Crystal  Symmetry  System  Theory  Theoretical widest gap near the Fermi level [eV]  Theoretical gap between filled and empty levels [eV]  experiment
ordered SnS₁.₅Se₀.₅  P3m1  Cl incorporated on the S sublattice (site 3 of 3), 1 in 12  PBE+D3(BJ)  0.449  0.000  -
vacancy-ordered double perovskite Rb₂PtI₆  -  -  HSE  1.069  1.069  band gap 1.33 eV (powder)